- antifluorite Li₂S in Fm-3m, #225, at p = 5 GPa: GGA-PBE (remark: without LO-TO splitting) highest phonon wavenumber at q = 0 (without LO–TO splitting) 422 1/cm [lab value: Li2S (Fm-3m) at ambient pressure: highest zone-centre phonon 373 cm⁻¹ (powder, Raman spectroscopy)]
- bcc V: GGA-PBE atomic volume 13.5 A^3/atom [lab value: volume 13.88 Å³/atom (diffraction)]
- alpha-Zr₂N₂S, +2% (0001) biaxial strain, out-of-plane dimension fixed: HSE calculated Eg^dir 2.552 eV
- B2 PdBe: GGA-PBEsol bulk modulus 193 GPa
- cubic Na₂S: GGA-PBEsol Voigt–Reuss–Hill shear modulus 18.30 GPa, VRH Young's modulus 45.57 GPa, elastic tensor component C11 55.72 GPa, elastic tensor component C12 16.81 GPa, elastic tensor component C44 17.57 GPa [lab value: C11 81.4 GPa (antifluorite), C12 33.4 GPa (antifluorite), C44 21.3 GPa (antifluorite)]
- SnSiO4 in Cmmm: GGA-PBEsol atomic volume 9.9 A^3/atom
- CdS in P6₃/mmc, #194: r2SCANh calculated Eg^dir 1.958 eV [lab value: CdS (wurtzite, P63mc): band gap 2.5 eV]
- wurtzite ZnS in P63mc: GGA-PBEsol (remark: without LO-TO splitting) highest phonon wavenumber at q = 0 (without LO–TO splitting) 337 1/cm [lab value: ZnS (F-43m): highest zone-centre phonon 277.5 cm⁻¹ (16 K, Raman scattering)]